Calculated properties

crystal, space group, case, experiment, theory, remark, calculated energy gap [eV]
tetragonal CoFe₂Pd, P4/mmm, under biaxial strain of -3.6% in the (001) plane, -, SCAN, -, 0.00
monoclinic HfO₈Sn₃, P2/m, -, -, PBE, doubtful, 1.34
orthorhombic O₅SnW, Amm2, -, -, PBEsol, doubtful: the gap is so narrow that the bands may be crossed or inverted, 0.04
monoclinic C₆Si₅Sn, C2, at a pressure of 20 GPa, -, GLLB-SC, -, 2.51
cubic gallium antimonide, Pm3̄m, -, "GaSb (phase not stated): band gap 0.68 eV (300 K, thermal band gap)", PBE, -, 0.00
4H-SiC, P63mc, -, "band gap 3.26 eV (4H, indirect)", HSE06@PBE, -, 3.19
ilmenite-type zinc metastannate, -, -, "band gap 3.7 eV (powder, optical absorption)", PBE, -, 1.34
BaGaBO3F2, P-62c, -, -, PBEsol0, -, 7.85
orthorhombic AgLiS₆Ta₂, Cmmm, -, -, r²SCAN, -, 0.00
hexagonal AgK₅Te₃, P6̄2m, -, -, HSE06, -, 1.95
rock-salt ScN, Fm-3m, "+1.5% uniaxial strain along [001], other dimensions held", unstrained ScN (Fm-3m): band gap 0.9 eV, PBEsol, -, 0.00
Mo2S3Te, P3m1, -, -, PBE+D3(BJ), -, 0.31